Calculated properties

[DFT-PBEsol] hexagonal Ca-Hf-Fe compound CaHfFe4 (P-6m2), NM calculation: volume = 13.7 Å³/atom
[PET-OMat-S (machine-learned potential)] CrNbCSi (R3m), -2% biaxial strain in the (0001) plane: volume = 12.4 Å³/atom
[DFT-PBEsol] cubic lead lanthanum niobium oxide (Pb2LaNbO6) (Fm-3m): volume = 15.8 Å³/atom
[DFT-PBEsol] tetragonal palladium nickel silicide (Pd2NiSi6) (I4/mmm): volume = 14.9 Å³/atom
[DFT-PBE] trigonal SnSi2CGe2 (P3m1): volume = 20.2 Å³/atom
[DFT-PBE] trigonal Pt-Bi compound PtBi2 (P31m), (0001)-plane biaxial strain: -3%: volume = 26.5 Å³/atom; vs experimental value: unstrained PtBi2 (Pa-3): volume 25.09 Å³/atom (diffraction)
[DFT-r2SCAN] tetragonal Ba-Al compound BaAl4 (I4/mmm), under 4 GPa pressure: volume = 22.1 Å³/atom
[DFT-PBEsol] Ag5PS4I2 (Amm2), +1% biaxial strain in the (001) plane: volume = 23.0 Å³/atom
[DFT (LDA)] tetragonal indium aluminum nitride (In5AlN6) (P-4m2), (001)-plane biaxial strain: +1.5%: volume = 14.5 Å³/atom
[PET-OMAD-S (machine-learned potential)] Li2Pb5 (P4/mbm): volume = 26.7 Å³/atom
[DFT-PBE] cubic TiAl3: volume = 15.7 Å³/atom
[DFT-PBEsol] galena (PbS) (Fm-3m), +2% [110] uniaxial strain: volume = 25.9 Å³/atom; vs experimental value: unstrained PbS (Fm-3m): volume 25.98 Å³/atom (200 K, diffraction)
[PET-OMat-S (machine-learned potential)] tetragonal SnGeSi6 (P-42m): volume = 22.5 Å³/atom
[MACE-MPA-0 (machine-learned potential)] rhombohedral Ag4AsF (R-3m): volume = 17.7 Å³/atom
[DFT-PBE] tetragonal hafnium zirconium selenide (HfZrSe4) (P4/mmm): volume = 23.7 Å³/atom
[DFT-PBE] rhombohedral lanthanum yttrium chromium oxide (LaYCr2O6) (R3), under 5 GPa pressure: volume = 11.3 Å³/atom